DFT results

DFT-r2SCAN gives monoclinic Ag4Au5Zn intermetallic in P2/m, No. 10 a V/N of 17 A^3/atom. DFT-HSE06 predicts that tetragonal potassium indium gallium telluride (K2InGaTe4) in I-4, No. 82 (I-4 order with 33% unlike pairs) has a V/N of 39 A^3/atom. DFT-PBEsol predicts that Ru in R-3m has a V/N of 13 A^3/atom. Measurements on Ru (P63/mmc) find a volume of 13.55 Å³/atom (diffraction). r²SCAN+D3(BJ) gives triclinic C4H5BrN2O in P-1, No. 2 (-3% biaxial strain in the (001) plane) a V/N of 11 A^3/atom. Experimentally, unstrained C4H5BrN2O (P-1) has a volume of 11.53 Å³/atom (293 K, diffraction). DFT-r2SCAN gives tetragonal LaCoSn6 intermetallic in P4/mmm, No. 123 a V/N of 26 A^3/atom. DFT-PBEsol predicts that orthorhombic In3Ga3PSb5 in Pmm2, No. 25 has a V/N of 24 A^3/atom. DFT-r2SCAN predicts that SrCuSeF in P4/nmm (+0.75% biaxial strain in the (001) plane) has a V/N of 18 A^3/atom. Experiment gives unstrained SrCuSeF (P4/nmm) a volume of 18.25 Å³/atom (diffraction). r²SCAN-L predicts that Sc3Co2Al4 in P-6 (no spin) has a V/N of 16 A^3/atom. rev-vdW-DF2 predicts that orthorhombic Sr2Pd2Al intermetallic in Fdd2, No. 43 has a V/N of 25 A^3/atom. Measurements on Sr2Pd2Al (Fdd2) find a volume of 24.52 Å³/atom (293 K, diffraction). DFT-PBEsol gives tetragonal tungsten titanium oxide (WTiO4) in I41md, No. 109 (+1.6% biaxial strain in the (001) plane) a V/N of 11 A^3/atom. r²SCAN-L predicts that tetragonal BaLiSeF in P4/nmm, No. 129 has a V/N of 21 A^3/atom. r²SCAN+rVV10 predicts that trigonal Ni6SiC2F6 in P-31m, No. 162 has a V/N of 10 A^3/atom. GFN1-xTB (tight binding) gives Ge4SiC5 in Cm (+0.5% uniaxial strain along [010]) a V/N of 13 A^3/atom. DFT-r2SCAN gives orthorhombic Pb2GeS3 in Amm2, No. 38 a V/N of 24 A^3/atom. DFT-r2SCAN gives tetragonal MnFe4Al3 intermetallic in P4/mmm, No. 123 (+1% uniaxial strain along [001]) (remark: doubtful: it relaxed to a cell whose proportions differ from the given one's by over 8%) a V/N of 13 A^3/atom. PET-MAD-S 1.6 (machine-learned potential) gives tetragonal BaSbTe2F in P4/mmm, No. 123 a V/N of 31 A^3/atom.